Within PBE, Ti6AlN7 in C2/m (constrained to the Ga6AlN7 lattice) is found to have a mean nearest-neighbour distance of 2.073 Å and a mean Ti-site bond distance (CN = 6) of 2.132 Å.
Sc6InN7 in Immm (P = 6 GPa) was studied in LDA, where its calculated minimum direct band gap equals 0.299 eV.
TiSiO4 in Cmmm was studied in PBEsol, where its B_0 equals 257 GPa.
Cu2O in R-3m (-1.2% uniaxial deformation along [1-100]) was studied in PBEsol, where its strain energy equals -0.021 meV/atom and its uniaxial stress (tension positive) equals 0.029 GPa.
Within PBE+D3(BJ), NbWS4 in P-3m1 (biaxially strained by -2.25% in the (0001) plane, cell otherwise fixed) is found to have a calculated band gap E_g of 0.00 eV.
Within PBE, Zn2SSe in P-4m2 (ε_biax = -0.75% in the (110) plane) is found to have an effective mass of electrons of 0.13 m₀.
Sb2Te3 in R-3m (ε_biax = -4.5% in the (0001) plane) was studied in LDA (remark: without LO-TO splitting), where its highest-frequency Γ mode without LO–TO splitting equals 182 1/cm. In experiments on unstrained Sb2Te3 (rhombohedral, R-3m), the highest zone-centre phonon is 165 cm⁻¹ (Raman spectroscopy).
HoNi2Sn2 in P4/nmm was studied in PBE, where its enthalpy of formation equals -0.47 eV atom⁻¹.